Computed values

At the PBEsol level, spinel Fe₂GeO₄ shows a mean atomic volume of 10.4 Å³/atom. Experiment gives it a volume of 10.63 Å³/atom (diffraction).
At the PBE+rVV10L level, HgSbS2 (P3m1) (remark: doubtful) shows an average DOS within approximately ±0.2 eV of the Fermi level of 0.739 states/eV per atom and an average band velocity magnitude at EF of 2.485 10⁵ m/s.
According to SevenNet-l3i5 (machine-learned potential), HfTeO4 (Cmmm) has a formation enthalpy of -2.13 eV atom⁻¹.
According to PBEsol, CrTiNbN3 (P-3m1) (+1.2% uniaxial strain along [0001]) (remark: doubtful) has an E_strained − E_unstrained of 0.981 meV per atom.
According to PET-OMat-S+D3(BJ) (machine-learned potential), CaTiO3 (Pm-3m) (remark: without LO-TO splitting) has an ω_max(Γ) of 584 cm^-1.
According to LAK, Al₂Ga₃InN₆ (R3) has a calculated bandgap of 2.86 eV.
According to PBE+D3(BJ), HfN₃VZr (P3m1) (remark: doubtful) has a formation enthalpy of -1.54 eV atom⁻¹.
At the r2SCAN+rVV10 level, Co₂MgO₄ (Pmmn) shows an electron band mass of 1.13 m_0.
According to PBE, HfPt₅ (F4̄3m) has a mean atomic volume of 16.9 Å³/atom.
At the PET-MAD-S 1.6+D3(BJ) (machine-learned potential) level, Cd3ZnS3Se (Pm) shows a formation enthalpy of -0.87 eV atom⁻¹.
At the rSCAN level, HgTe₂Zn (R3̄m) (remark: doubtful: it includes the strain energy of another functional's geometry) shows a formation enthalpy of -0.12 eV atom⁻¹.
At the PBEsol level, HfO₆Ti₂ (C2) (+4.5% shear strain between [010] and [100]) shows an E_strained − E_unstrained of 2.272 meV per atom and a shear stress of 0.775 GPa.
According to PBE, AlCu₃ (P4/mmm) (-1.5% uniaxial strain along [001]) has a mean atomic volume of 12.6 Å³/atom.
According to SevenNet-l3i5 (machine-learned potential), GePb₂S₃ (P3̄m1) (+1.2% biaxial strain in the (0001) plane) has an E_strained − E_unstrained of 1.720 meV per atom and an average in-plane stress (σxx + σyy)/2 (tensile > 0) of 0.929 GPa.
According to LDA, α-NaS (P6̄2m) (+2% biaxial strain in the (0001) plane, other dimensions held) has a directionally averaged hole effective mass (harmonic mean) of 1.038 m_0.
At the PBEsol level, GaBP2 (P-4m2) (on the lattice of AlBP2) shows a calculated direct band gap of 0.689 eV.
According to LDA, TaSiC2 (Pm) has a mean atomic volume of 11.8 Å³/atom.
According to PBE, A7 Sb (-1% biaxial strain in the (0001) plane) (remark: doubtful) has an average DOS within approximately ±0.2 eV of the Fermi level of 0.077 states/eV per atom.
At the PET-OMat-S (machine-learned potential) level, CoRuSi₄ (P4/mmm) shows an elastic modulus C44 of 72.77 GPa, an isotropic Poisson ratio (VRH) of 0.369, a longitudinal wave velocity of the polycrystalline aggregate of 6.346 km/s, a transverse sound velocity vt of the polycrystalline aggregate of 2.896 km/s and a ΘD (elastic) of 402.5 K.
According to EAM (force field), B2 CoAl (Pm-3m) (on the lattice of CoFe) has a bulk modulus of 266 GPa. Experiment gives unstrained CoAl (Pm-3m) a bulk modulus of 162 GPa.
At the SevenNet-l3i5 (machine-learned potential) level, CoLa₂O₄ (I4/mmm) shows a G_Hill of 38.36 GPa, a modulus of elasticity (Hill average) of 104.2 GPa, an elastic modulus C11 of 182.5 GPa, an elastic modulus C12 of 78.15 GPa, an elastic modulus C13 of 96.24 GPa and an elastic modulus C33 of 201.0 GPa.
At the PBEsol level, NbTaW₂ (P2/m) (-2% biaxial strain in the (001) plane) shows an average DOS within approximately ±0.2 eV of the Fermi level of 0.641 states/eV per atom, an E_strained − E_unstrained of 13.55 meV per atom and an average in-plane stress (σxx + σyy)/2 (tensile > 0) of -6.682 GPa.
According to SevenNet-0 (machine-learned potential), BaSrRu2O6 (Fm-3m) has a mean atomic volume of 13.0 Å³/atom.
According to revPBE, CuHf (Pm3̄m) (remark: doubtful) has an average DOS within approximately ±0.2 eV of the Fermi level of 1.032 states/eV per atom.
At the LDA level, Co (Fm3̄m) shows a ΘD (elastic) of 579.0 K. Experiment gives it a Debye temperature of 410 K (cubic).
At the SevenNet-0 (machine-learned potential) level, Ba₆O₂PtSn (P4/mmm) shows a mean atomic volume of 33.0 Å³/atom.
At the PBEsol level, AgAu₃O₂ (R3̄m) (+0.75% biaxial strain in the (0001) plane) (remark: without LO-TO splitting) shows an ω_max(Γ) of 560 cm^-1.
At the LAK level, rocksalt NY (Fm3̄m) shows a mean atomic volume of 15.1 Å³/atom. As measured, it has a volume of 14.65 Å³/atom (diffraction).
According to LDA, ClLi₃O (Pm3̄m) has a calculated bandgap of 4.69 eV.
According to PBEsol, Al₅CoCu (Cm) (-1.2% uniaxial strain along [010]) has a mean atomic volume of 14.1 Å³/atom.
According to SevenNet-0 (machine-learned potential), HgZnSTe (R3m) has a bulk modulus of 41 GPa.
According to r2SCAN, AsGa (Pa3̄) (on the lattice of InAs) has a longitudinal wave velocity of the polycrystalline aggregate of 3.555 km/s, a transverse sound velocity vt of the polycrystalline aggregate of 2.505 km/s and a ΘD (elastic) of 272.8 K. In the lab, unstrained AsGa (F-43m) shows a longitudinal speed of sound of 5150 m/s, a transverse speed of sound of 3.35 km/s (single crystal, 300 K, piezoelectrically active shear mode) and a Debye temperature of 360 K (300 K).